## CuNiGe3O8 in Cm, no. 8, -2.25% isotropic strain within the (100) plane
r2SCAN meta-GGA results
mean atomic volume: 10.0 Å³ per atom

## ScTi2Nb3Mo3Ga3 in Cmm2, no. 35
HSE03 results
mean atomic volume: 16.5 Å³ per atom

## zinc orthovanadate in P-1, no. 2
HSE06 hybrid DFT results
mean atomic volume: 12.6 Å³ per atom

## ordered In0.8Ga0.2P in R3m, no. 160
PET-MAD-S 1.6 (machine-learned potential) results
mean atomic volume: 24.6 Å³ per atom

## CsRbLi2Br2Cl2 in Amm2, no. 38
MS1 results
mean atomic volume: 31.5 Å³ per atom

## Na2InGaTe4 in I-4, at 8 GPa
HSE06 hybrid DFT results
mean atomic volume: 27.0 Å³ per atom

## V3W5 in Im-3m
PET-OMAD-S (machine-learned potential) results
mean atomic volume: 14.7 Å³ per atom

## Hg3In3As2PSe3 in Cm, no. 8, +3% isotropic strain within the (010) plane
DFT (PBEsol) results
mean atomic volume: 28.9 Å³ per atom

## 3R-tantalum(IV) sulfide, uniaxially strained by -1% along [0001]
rVV10 results
mean atomic volume: 19.8 Å³ per atom
observed: unstrained TaS2 (Fmm2): volume 35.06 Å³/atom (diffraction)

## CrB-type scandium monosilicide, uniaxially strained by -2% along [010]
GAM results
mean atomic volume: 16.5 Å³ per atom

## Ti6AgSb2 in P-62m, no. 189
HISS+SOC results
mean atomic volume: 18.0 Å³ per atom

## Ta2Al3 in C2/m, no. 12
r2SCAN meta-GGA results
mean atomic volume: 16.4 Å³ per atom

## ordered Sr0.25Ca0.75Ge in Cm, no. 8
r2SCAN meta-GGA results
mean atomic volume: 25.7 Å³ per atom

## Al3BN2P2 in P-4m2
r2SCAN meta-GGA results
mean atomic volume: 12.9 Å³ per atom

## ScGaAl2N4 in R3m, no. 160
DFT-LDA results
mean atomic volume: 11.4 Å³ per atom

## Zn4S2SeTe in P-4m2, no. 115
PET-MAD-S 1.6 (machine-learned potential) results
mean atomic volume: 22.5 Å³ per atom